Calculated properties

Within rev-vdW-DF2, tetragonal PbTiO₃ is found to have a V/N of 13.0 Å^3/atom. When it is measured, the volume is 12.67 Å³/atom (158 K, diffraction). Within VASP (LAK), AlAs on GaIn₃As₄ (ε = +0%) with cation-first stacking (remark: positive if it keeps its carrier in the second material) is found to have a ΔEv of 0.297 eV and a conduction-band discontinuity ΔEC of 0.650 eV. YMgI₅ (yttrium magnesium iodide) (space group P2/m) was studied in r2SCAN+rVV10, where its net magnetization equals 0.00 μB/atom. CsAlS₂ (cesium aluminum sulfide) (space group C2/c) was studied in HSE06, where its theoretical direct gap Eg^dir equals 4.69 eV. Within r2SCAN, LaCo₄B₄ (lanthanum cobalt boride) (space group P4₂/n) is found to have a formation energy from the elements of -0.36 eV per atom. ThIF₃ (space group Pnma) was studied in r2SCAN+rVV10, where its crystal density equals 7.44 g/cc, its ΔE vs. competing phases equals 20 meV per atom and its E_coh per atom equals 5.76 eV per atom. Within VASP (PBEsol), 4H-SiC, doped with 10^17.6 cm⁻³ Al, grown at 2200 °C with anion share 1 is found to have a log10 of the p-type carrier density in 1/cm³ of 17.16, a log₁₀(compensating charge density/cm⁻³) of 14.93 and a supersaturation Δμ of -2.03 eV. Within r2SCAN+rVV10, NaMgAs (space group P4/nmm) is found to have a V/N of 22.6 Å^3/atom. Experiment gives it a volume of 23.18 Å³/atom (diffraction). BaTlGeH (space group P3m1) was studied in r2SCAN+rVV10, where its formation energy from the elements equals -0.43 eV per atom. Within PBE, YZn (B2) at Zn richness 1 is found to have an average work function Φ_avg of 3.53 eV and an average surface stress f of 0.866 N/m. SiO2: α-quartz with 1 F and 2 H added, in charge state −1, structure eec4d7 was studied in our DFT code (PBEsol), where its ΔE vs. initial structure equals -0.43 eV. Within r2SCAN+rVV10, ordered K₀.₅Li₁.₅O (space group P-3m1) is found to have a theoretical direct gap Eg^dir of 4.33 eV. Within VASP (mBJ), a Ga₂AsP region 1 µm thick with a doping level of 1 × 10¹⁵ cm⁻³ (remark: an upper limit) is found to have a tunneling current density at breakdown (log10) of -20 A/cm². L21 Ni₂ZnGe was studied in PBE, where its V/N equals 12.3 Å^3/atom. The (001) surface of BaPtCd (space group Pnma) was studied in r2SCAN, where its electron work function equals 3.27 eV. WS₂ (dopant: Nb, doping density: 10^17.6/cm³, growth: 700 °C at anion share 0.6) was studied in VASP (PBEsol with hybrid band edges), where its log10 of the p-type carrier density in 1/cm³ equals 16.70 and its supersaturation Δμ equals -0.907 eV.